Computed values

SOGGA11 run on monoclinic AgNiI4 [C2, No. 5] finished: maximum spin magnetic moment on a single atom = 1.222 Bohr magnetons
GGA-PBEsol run on tetragonal Ta2VO6 [P42/mnm, No. 136], (001)-plane biaxial strain: +3%, cell clamped out of plane (remark: not the ground state) finished: maximum spin magnetic moment on a single atom = 2.288 Bohr magnetons, energy relative to the unstrained structure = 26.26 meV per atom, average in-plane normal stress (+ tensile, − compressive) = 11.95 GPa
HSEsol run on cubic Cr4SnS8 [F-43m, No. 216], uudd state finished: maximum spin magnetic moment on a single atom = 2.904 Bohr magnetons
HSE06 run on triclinic ordered CoAl0.5In0.5O4 [P-1, No. 2] finished: maximum spin magnetic moment on a single atom = 0.613 Bohr magnetons
SOGGA11 run on CsAuMnTe2 [Cmme], spins parallel finished: maximum spin magnetic moment on a single atom = 4.253 Bohr magnetons
HSE06 run on orthorhombic ordered VS0.5Se1.5 [Pmn21, No. 31], (001) in-plane biaxial strain of +3% finished: maximum spin magnetic moment on a single atom = 1.590 Bohr magnetons
HSE06 run on Mn2Cr3GaS8 [R-3m] (remark: not the ground state) finished: maximum spin magnetic moment on a single atom = 4.443 Bohr magnetons
HSE06+D3(BJ) run on rhombohedral ReF6 (rhenium(VI) fluoride) [R-3, No. 148], at a pressure of 2 GPa finished: maximum spin magnetic moment on a single atom = 0.532 Bohr magnetons
GGA-PBEsol run on monoclinic Cs4IrS4 [C2/m, No. 12] (remark: not the ground state) finished: maximum spin magnetic moment on a single atom = 1.233 Bohr magnetons
HSE06+D3(BJ) run on V2Se5 [P21/m] finished: maximum spin magnetic moment on a single atom = 1.650 Bohr magnetons
LDA run on OsTlBr6 [R-3m], on the lattice of OsTlCl6 finished: maximum spin magnetic moment on a single atom = 1.023 Bohr magnetons
HSE06 run on orthorhombic HfTi2VO8 [C222, No. 21], (100)-plane biaxial strain: +1.6%, cell clamped out of plane finished: maximum spin magnetic moment on a single atom = 0.962 Bohr magnetons
SOGGA run on rhombohedral RbErS2 [R-3m, No. 166], at a pressure of 4 GPa finished: maximum spin magnetic moment on a single atom = 2.729 Bohr magnetons
PBEsol+SOC run on monoclinic MoPO5 [C2/c, No. 15], at a pressure of 4 GPa finished: maximum spin magnetic moment on a single atom = 0.842 Bohr magnetons, max. abs. orbital moment on a single atom = 0.051 Bohr magnetons
HSE06 run on CsMnCl3 [Pm-3m], +3% biaxial strain in the (001) plane finished: maximum spin magnetic moment on a single atom = 4.544 Bohr magnetons
HSE06 run on trigonal TlNiScF6 [P312, No. 149] finished: maximum spin magnetic moment on a single atom = 1.789 Bohr magnetons
HSE03 run on monoclinic VSn2PtS8 [P2/m, No. 10], -3.6% uniaxial strain parallel to [100] (remark: doubtful: the cells may be in different spin or electronic states, so their differences needn't come from the stated change) finished: maximum spin magnetic moment on a single atom = 1.116 Bohr magnetons
sX-LDA run on monoclinic KVSe2O8 [C2/m, No. 12] finished: maximum spin magnetic moment on a single atom = 1.925 Bohr magnetons
B3LYP run on triclinic C10H10FeN4O10 [P-1, No. 2], at a pressure of 4.5 GPa finished: maximum spin magnetic moment on a single atom = 3.566 Bohr magnetons
LAK run on rhombohedral ScFeCr2O6 [R3, No. 146] (remark: not the ground state) finished: maximum spin magnetic moment on a single atom = 4.170 Bohr magnetons
GGA-PBEsol run on Ce2Pt4ZnSn3 [P-4m2], -2.25% biaxial strain in the (110) plane, other dimensions held finished: maximum spin magnetic moment on a single atom = 0.601 Bohr magnetons, energy relative to the unstrained structure = 18.93 meV per atom, average in-plane normal stress (+ tensile, − compressive) = -6.746 GPa, DOS near EF (about ±0.2 eV) = 2.074 states/eV per atom, DOS spin polarization near EF = 62.90 %
SOGGA run on Ba2LuRuO6 [Fm-3m], started as Fm-3m finished: maximum spin magnetic moment on a single atom = 1.835 Bohr magnetons [experiment: ordered moment = 2.06 μB (powder, for Ru, neutron diffraction)]
r²SCANh run on triclinic MgCdCoAs2O8 [P1, No. 1], (001) in-plane biaxial strain of -0.8% finished: maximum spin magnetic moment on a single atom = 2.728 Bohr magnetons
GGA-PBEsol run on cubic Ba2UMnO6 [Fm-3m, No. 225] finished: maximum spin magnetic moment on a single atom = 3.657 Bohr magnetons
vdW-DF-cx run on monoclinic C10H24N2NiO6 [C2, No. 5], at a pressure of 4 GPa finished: maximum spin magnetic moment on a single atom = 1.558 Bohr magnetons
r²SCAN run on scheelite gadolinium orthoarsenate, at the lattice parameters of GdTaO4 finished: maximum spin magnetic moment on a single atom = 6.955 Bohr magnetons
HSE06 run on trigonal Ba3SrRh2O9 [P-3m1, No. 164], at a pressure of 1.5 GPa finished: maximum spin magnetic moment on a single atom = 1.192 Bohr magnetons
PBEsol+SOC run on Ag2FeCuP2O8 [P-4], +3% uniaxial strain along [001] finished: maximum spin magnetic moment on a single atom = 3.706 Bohr magnetons, max. abs. orbital moment on a single atom = 0.119 Bohr magnetons
rev-vdW-DF2 run on monoclinic V2GaCl6 [C2/m, No. 12] finished: maximum spin magnetic moment on a single atom = 2.301 Bohr magnetons
r²SCAN+SOC run on trigonal BaIrPtO6 [P312, No. 149], (0001)-plane biaxial strain: +1%, cell clamped out of plane finished: maximum spin magnetic moment on a single atom = 1.166 Bohr magnetons, max. abs. orbital moment on a single atom = 0.029 Bohr magnetons
r²SCAN+D4 run on CuCl2, sheet, -2.4% uniaxial strain in its plane, at right angles to a shortest lattice vector finished: maximum spin magnetic moment on a single atom = 0.553 Bohr magnetons
r²SCAN run on tetragonal FeGaO4 [I41md, No. 109], (001) in-plane biaxial strain of -1.6% finished: maximum spin magnetic moment on a single atom = 2.285 Bohr magnetons, average in-plane normal stress (+ tensile, − compressive) = -6.343 GPa